DFT results

compound & symmetry & system & functional & result & measured \\
\hline
Ag1 Al2 Cu1 Se4 & I-4 & +1% biaxial strain in the (001) plane & PBEsol & electron effective mass 0.11 m_e & - \\
Mo1 N2 V1 & P-6m2 & - & PBE & density 7.693 g/cm³; mean distance to the nearest neighbour 2.113 Å; lattice constant a 2.822 Å; lattice constant c 5.474 Å; mean distance from the V site to its 6 nearest neighbours 2.099 Å & - \\
LiGaSe2 & Ima2 & - & PBEsol & transverse speed of sound in a polycrystal 1.905 km/s; elastic Debye temperature 223.6 K & - \\
Mg2 O3 Zn1 & I4/mmm & +1.6% biaxial strain in the (001) plane, other dimensions held & PBEsol & electron effective mass 0.28 m_e & - \\
Bi1 F1 Li1 N1 & R3m & - & PET-MAD-S 1.6+D3(BJ) (machine-learned potential) & lowest optical phonon at the zone centre (negative if imaginary) 63.93 cm⁻¹ & - \\
Na2PbO2 & C2/c & - & SevenNet-l3i5 (machine-learned potential) & formation energy -1.19 eV/atom & - \\
Hf1 Nb1 O8 Ti2 & Pmmm & -3.6% biaxial strain in the (001) plane & MACE-MPA-0 (machine-learned potential) & energy relative to the unstrained cell 51.78 meV/atom; mean in-plane stress, positive in tension -21.48 GPa & - \\
NaBiO2 & C2/c & - & PBE & density 6.789 g/cm³; mean distance to the nearest neighbour 2.213 Å; lattice constant a 7.370 Å; lattice constant b 7.336 Å; lattice constant c 5.979 Å; β of the conventional cell 127.0 ° & a = 7.392, b = 7.255, c = 5.882 Å (diffraction, on the paper's own axes) \\